Computed values

crystal, space group, system, method, remark, volume per atom [Å^3/atom], observed
Ga5N3P2, "R3m, No. 160", -, DFT-PBEsol, -, 14.6, -
RuLa3Mg, "Pm-3m, No. 221", ε_biax = +1% in the (001) plane, r2SCAN+rVV10, -, 33.9, -
O2IF, Cc, -, HSE06+D3, doubtful: two programs disagree under rev-vdW-DF2, 16.2, -
NiCoRu2Sr4Si4, "Aem2, No. 39", -, r2SCAN+rVV10, -, 23.7, -
tetragonal TiBaO3, "P4mm, No. 99", under uniaxial strain of -2.4% in the [110] direction, DFT (LDA), -, 12.3, "unstrained TiBaO3 (P4mm): volume = 12.81 Å³/atom (298 K, diffraction)"
PdRuHf2P2, "I-42d, No. 122", -, DFT-HSE06, -, 17.4, -
InRuTiSc, "P4mm, No. 99", -, SCAN, -, 17.9, -
MgLiSeH, "R-3m, No. 166", -, PBEsol+D3(BJ), -, 17.1, -
Pb4Au3SrBaAs, "Pmm2, No. 25", -, SevenNet-0 (machine-learned potential), -, 30.2, -
L12 Pd3Ti, -, under uniaxial strain of -1.2% in the [111] direction, DFT-PBEsol, -, 14.4, unstrained Pd3Ti (Pm-3m): volume = 13.94 Å³/atom (diffraction)
PbSiP2, "I-42d, No. 122", -, r2SCAN+SOC, -, 22.7, -
Ge2H6O2Se, "Cmcm, No. 63", -, r2SCAN+D3(BJ)-ATM, -, 13.8, -
Sc3SbIn2F14, Imm2, -, DFT-r2SCAN, -, 15.2, -
Pb3CdZr5, "P6_3/mcm, No. 193", ε_biax = -1% in the (0001) plane, DFT-r2SCAN, -, 22.4, -
PdZrGe, "P6_3mc, No. 186", -, DFT-PBEsol, -, 17.3, -
LiNbCoAl, F-43m, -2.4% uniaxial strain along [110], DFT (LDA), -, 12.3, -
In4Au3CuLa2, "P-4m2, No. 115", -, DFT-PBEsol, -, 22.9, -
AgKCl3, "R-3c, No. 167", -, DFT (LDA), -, 23.4, -
Ni10AlGaAs2, I4/mmm, -, DFT-PBEsol, -, 11.8, -
TiSiGe, P2/c, -, DFT-PBEsol, -, 14.6, -
Ta6FeSb2, P-62m, -, DFT-PBEsol, -, 17.6, -
InTi2Ge, "P4/mmm, No. 123", -, DFT-r2SCAN, -, 17.3, -
V2NbGe6, "C222, No. 21", -, DFT-PBEsol, -, 14.9, -
Ga2CuPS2, "I-4m2, No. 119", under uniaxial strain of +3% in the [001] direction, DFT (LDA), -, 18.7, -